First-principles data

DFT-PBEsol predicts that Cu3Co (Pmmm, No. 47) (+1% (001) biaxial strain) has an average volume per atom of 11.3 Å3/atom.

non-SCC DFTB (tight binding) predicts that SiC (silicon carbide) (Amm2, No. 38) (+3% (001) biaxial strain) has an average volume per atom of 11.8 Å3/atom. When unstrained SiC (R3m) is measured, the volume is 10.33 Å³/atom (diffraction).

MACE-MPA-0 (machine-learned potential) gives PbGeSi2O8 (P3, No. 143) an average volume per atom of 18.8 Å3/atom.

rev-vdW-DF2 gives B2NAs (C2/m) an average volume per atom of 11.0 Å3/atom.